Crystal  Space group  Case  Theory  Remark  Theoretical smallest direct gap [eV]  measured
HfO8Si2Sr2  P4bm, #100  -  HSEsol  -  5.196  -
AgCuBr2  R-3m  -  HSE06+D3(BJ)  -  1.803  -
titanium orthosilicate (TiSiO4)  P-6m2, #187  +3% [1-100] uniaxial strain, lateral dimensions fixed  HSEsol  -  5.580  -
HgS4Sc2  P-42m, #111  keeping the HgGa2S4 lattice  GGA-PBE  -  1.298  -
O6PbSnSrTi  P4mm, #99  keeping the BaSrTiSnO6 lattice  GGA-PBEsol  -  2.534  -
ordered SnS0.5Se1.5  P3m1, #156  -  PBE+D3(BJ)  -  0.928  -
Cd4HgS5  Imm2  -  HSE06@PBE  -  1.659  -
Cu2GaAlO4  P-3m1  +2.4% biaxial strain in the (10-10) plane  GGA-PBEsol  -  1.818  -
ordered RuSn0.25Si0.75  R3, #146  -  GGA-PBE  doubtful: the gap is so narrow that the bands may be crossed or inverted  0.178  -
pirquitasite (AZTS)  I-4, #82  -  r²SCAN  -  0.958  -
LaPO4  P6222  -  PBE0  -  7.924  LaPO4 (P21/c): band gap 8.7 eV
rutile TiO2  P42/mnm  -  revPBE  -  1.910  smallest direct gap 3.2 eV (rutile)
sodium lanthanum disulfide (NaLaS2)  R-3m, #166  -  HSE06@PBE  -  3.943  -
zincite (zinc monoxide)  -  +1% [0001] uniaxial strain, lateral dimensions fixed  GW (G₀W₀@LDA)  -  2.144  unstrained ZnO (wurtzite, P63mc): band gap 3.37 eV (bulk)
ordered GaP0.875As0.125  F-43m, #216  -  HSE03  -  1.965  -
ordered Cd0.25Zn0.75S0.75Se0.25  R3m, #160  uniaxial strain ∥ [0001]: -1.5%  GW (G₀W₀@PBE)  -  2.377  -
Ge4N4OS  Cm, #8  under biaxial strain of -3% in the (001) plane  vdW-DF-cx  -  3.066  -
In2AlSb3  P3m1  -  B3LYP  -  1.295  -
Hf2S6Zr  C2/m, #12  -  DFT-LDA  -  0.858  -
Cl2I2Ta  Immm, #71  under +2.25% shear between [010] and [100]  rev-vdW-DF2  -  1.016  -
CaO6PbSn2  Amm2, #38  pressurized to 8 GPa  GGA-PBE  -  2.780  -
Ge2Sb2Se5  Cm, #8  under biaxial strain of +1.6% in the (010) plane  HSEsol  -  0.457  -
WMoS2Se2  P3m1  +1.5% biaxial strain in the (0001) plane  PBE0  -  2.383  WMoS2Se2 (alloy, P63/mmc): optical gap 1.74 eV (nanostructure, UV-Vis absorbance)
ordered In0.75Ga0.25P  P-43m, #215  -  GGA-PBEsol  -  0.768  In0.75Ga0.25P (P63mc): band gap 1.6 eV (nanostructure, 10 K, photoluminescence assigned to band-to-band emission)
dicesium trisulfide (Cs2S3)  Cmc21, #36  -  GLLB-SC  -  2.972  -
BaMgNNa2O8P  P3, #143  uniaxial strain ∥ [11-20]: +3.6%  PBE0@PBE  -  7.187  -
PbCdSSe  Pmm2  on the lattice of PbZnSSe  HSE  -  1.932  -
ordered Mg0.25Zn0.75S  Amm2, #38  -  PBE0@PBE  -  4.046  Mg0.25Zn0.75S (alloy, P63mc): band gap 3.95 eV (film, 300 K, optical transmission)
ordered Ge1.5Si1.5N4  Pm, #6  under biaxial strain of +1.5% in the (100) plane  HSE06@PBE  -  4.488  -
A-type lutetium sesquioxide  -  -  revPBE  -  3.957  Lu2O3 (Ia-3): band gap 5.5 eV
ordered Sn0.5Ge0.5Se  Pmc21, #26  under biaxial strain of -1.5% in the (001) plane  GW (G₀W₀@PBEsol)  -  0.974  -
lead indium tantalate (Pb2InTaO6)  P4/mmm, #123  -  GGA-PBE  -  2.259  -